DFT (PBEsol) run on Al8 Ni1 Zr2 in P4/mmm finished: ΔHf = -0.5 eV/atom
SevenNet-0 (machine-learned potential) run on TiNb5C3 in R3 (remark: without LO-TO splitting) finished: maximum zone-center phonon frequency (no LO-TO splitting) = 598 cm⁻¹
DFT (r2SCAN) run on Al2 Ba1 Zn2 in P4/mmm finished: lowest Γ-point phonon frequency excluding acoustic modes (imaginary reported as negative) = 119.3 cm⁻¹, e-ph resistivity at 300 K (I ∥ ab) = 21.24 uOhm cm, phonon-limited resistivity along the c axis at 300 K = 30.91 uOhm cm, electron-phonon interaction constant lambda = 0.517, conduction-electron mean free path at 300 K = 7.161 nm
DFT (PBEsol) run on wolframite-type MgWO4 in P2/c finished: lowest Γ-point phonon frequency excluding acoustic modes (imaginary reported as negative) = 97.07 cm⁻¹, orientationally averaged electronic relative permittivity εr,∞ = 4.416, direction-averaged n(0) = 2.101; vs experimental value: refractive index = 2.0478 (at 633 nm, middle principal value, prism coupler)
AM05 run on ordered Sr0.5Ba0.5O2 in C2, keeping the SrCaO4 lattice (remark: doubtful: this method may have relaxed the cell to another structure than the given one) finished: calculated energy band gap = 3.1 eV
DFT (PBEsol) run on BaTiMnBi2O in Pmmm (remark: doubtful: it relaxed to a cell whose proportions differ from the given one's by over 8%) finished: B0 = 64 GPa
DFT (PBEsol) run on As1 Cs2 Li1 Na3 P1 in Pm finished: B0 = 16 GPa
DFT (r2SCAN) run on O4 S1 Sr1 in I4_1/amd finished: calculated energy band gap = 6.5 eV
DFT (r2SCAN) run on C1 O2 in I-4m2 (remark: without LO-TO splitting) finished: maximum zone-center phonon frequency (no LO-TO splitting) = 1250 cm⁻¹; vs experimental value: C1 O2 (alpha-C1 O2 (cubic), Pa-3): highest zone-centre phonon = 2344 cm⁻¹ (film, 65 K, infrared transmission spectroscopy)
DFT (PBEsol) run on InAl2P3 in I-4m2, at 2 GPa (remark: without LO-TO splitting) finished: maximum zone-center phonon frequency (no LO-TO splitting) = 438 cm⁻¹
optPBE-vdW run on Ca3 S1 Se2 in P-3m1 finished: B0 = 52 GPa
DD-r2SCANH run on Cd4 O8 Si1 Sn1 in F-43m finished: calculated minimum direct band gap = 3.113 eV